Computed values

When CuFeO6Sr2 in Fm-3m is calculated with PBE, the DOS within ~0.2 eV of E_F is 0.428 states/eV per atom, the spin polarization near the Fermi level is -36.61 % and the maximum atom-resolved spin moment is 2.374 μB. In experiments on TeZn (F-43m), the volume is 28.22 Å³/atom (diffraction). We ran PET-MAD-S 1.6+D3(BJ) (machine-learned potential) on TeZn in P63mc and found that its volume per atom is 28.0 Å³ per atom. When ordered Si0.5Ge0.5 in Imm2 is calculated with PBEsol, the E_f is 0.02 eV atom⁻¹. We ran PET-OMAD-S+D3(BJ) (machine-learned potential) on Cd2Hg2STe3 in Pm and found that its volume per atom is 30.7 Å³ per atom.